Calculated properties

| crystal | symmetry | system | method | remark | result | experiment |
|---|---|---|---|---|---|---|
| (100)-oriented monoclinic Hf5N2 surface | C2/c | - | RPA, on RPBE's structures | - | RPA adsorption energy of CO -2.11 eV | - |
| (001)-oriented tetragonal Au4CaPd2 surface | I4/mmm | slab: large | r2SCAN | - | ΔE_O* (r2SCAN) 1.32 eV | - |
| monoclinic Ca3MnO32P8V4 | C2/m | - | r2SCAN+U | - | average volume per atom 11.8 Å^3/atom | - |
| SrHf(AsO4)2 | C2/m | - | HSE06 | - | calculated smallest direct gap 5.90 eV | - |
| tetragonal AlBCdO4 | I-4 | - | G0W0 from r2SCAN (with r2SCAN's spin-orbit coupling added) | - | calculated spin-orbit-corrected G0W0 minimum direct gap 6.48 eV; lowest direct bandgap relative to the fundamental bandgap (one-shot GW with spin-orbit interaction) 0.51 eV | - |
| rhombohedral Pt4Zr3 | R-3 | - | r2SCAN | +1.19 eV and +1.13 eV on other faces | r²SCAN adsorption energy difference ΔE_H − ΔE_CO 1.60 eV | - |
| (10-10)-oriented hexagonal AlC2Cr3 surface | P63/mmc | - | r2SCAN | - | r2SCAN molecular adsorption energy of H2 -0.26 eV | - |
| Li12BiFe4O3(HPO4)3(PO4)4(OH) | P1 | - | r2SCAN+U | the magnetic order is undecided | magnetic moment 0.00 μ_B/atom | - |
| (010)-oriented monoclinic Se2TeZn3 surface | Cc | - | r2SCAN+rVV10 | - | semilocal electron affinity χ = E_vac − E_C 3.86 eV; ionization potential (semilocal DFT) 5.66 eV | - |
| (010)-oriented orthorhombic Cu2Fe3Mn3 surface | Pmmm | - | r2SCAN | - | specific surface energy 1.99 J m-2 | - |
| (121)-oriented tetragonal CdMg4Te5 surface | I-4 | - | r2SCAN | - | specific surface energy 0.50 J m-2 | - |
| (010)-oriented monoclinic CIn3N3Si surface | Pm | - | r2SCAN | may be polar | specific surface energy 1.62 J m-2 | - |
| monoclinic La2NiZn | P21/m | - | r2SCAN | - | magnetic moment 0.00 μ_B/atom | - |
| Cu16OsMo7O32 | P1 | - | r2SCAN | - | average volume per atom 12.9 Å^3/atom | - |
| (001)-oriented monoclinic CaCu2O8V2 surface | P21/c | - | r2SCAN+U | - | specific surface energy 0.52 J m-2 | - |
| monoclinic BaO8P2Si | C2/m | - | HSE06 | - | calculated smallest direct gap 7.47 eV; calculated fundamental gap including spin–orbit effects 7.40 eV | - |
| TaNb4C4 | I4/m | (310) surface | r2SCAN | - | specific surface energy 2.02 J m-2 | - |
| rhombohedral Bi16Gd15LuO48 | R3 | - | r2SCAN | the magnetic order is undecided | magnetic moment 0.09 μ_B/atom | - |
| antiperovskite OSnSr3 | - | - | QSGW | - | calculated E_gap 0.37 eV | - |
| Mn3TeO6 | R-3 | - | HSE06 | - | average volume per atom 12.1 Å^3/atom | volume = 12.11 Å³/atom (293 K, diffraction) |
| spinel zinc indate | Fd-3m | - | r2SCANh | - | calculated E_gap 2.81 eV | - |
| cubic ZnO (zinc monoxide) | F-43m | Li(Zn) | r2SCAN, against HSE06's band edges | - | distance of the deepest charge transition level from the closer band edge 0.42 eV; dopant acceptor ionisation energy from the valence-band edge 0.42 eV | - |
| NaAlO2 | Pna21 | - | r2SCAN+rVV10 | - | magnetic moment 0.00 μ_B/atom | - |
| tetragonal BaPt2S3 | P41212 | - | r2SCAN | - | shear modulus G 13 GPa; Young's modulus 37 GPa | - |
| triclinic CuO8TbW2 | P-1 | Co(i) | the study of a defect (r2SCAN, against HSE06's band edges) | - | mid-gap defect formation energy in the most favourable chemical-potential limit 2.46 eV; interstitial E_f at E_F = E_g/2 (elemental chemical potential) 1.10 eV | - |
| monoclinic P2S8Zn3 | C2 | - | r2SCAN | - | formation energy per atom -0.47 eV atom⁻¹ | - |
| Co3Ni5 | P2/m | (012) surface | RPBE | - | H adsorption energy (RPBE) -0.40 eV | - |
| monoclinic Ca2O6VW | P21/c | - | r2SCAN | - | elongation of the Wulff shape 1.02; flatness of the Wulff polyhedron 1.03; surface area fraction of the dominant form on the equilibrium crystal shape 21 %; mean surface energy of the equilibrium morphology 1.472 J m-2; nanoparticle formation energy (size 5 nm) -2.770 eV atom⁻¹; degree of sphericity of the equilibrium crystal habit 0.95 | - |
| Sn3Se4 | R-3m | - | r2SCAN+rVV10 | - | B_0 39 GPa | - |
| (111)-oriented C15 TaV2 surface | - | - | r2SCAN | - | specific surface energy 2.92 J m-2 | - |
| ZnV2O4 | I41/a | (001) surface | r2SCAN+U | - | cation-site H2O adsorption energy -1.31 eV; cation-site NH3 adsorption energy -1.30 eV; adsorption energy difference (H2O minus NH3) at a metal or metalloid cation site 0.00 eV | - |
| monoclinic InNbO3 | C2/m | - | r2SCAN | - | magnetic moment 0.00 μ_B/atom | - |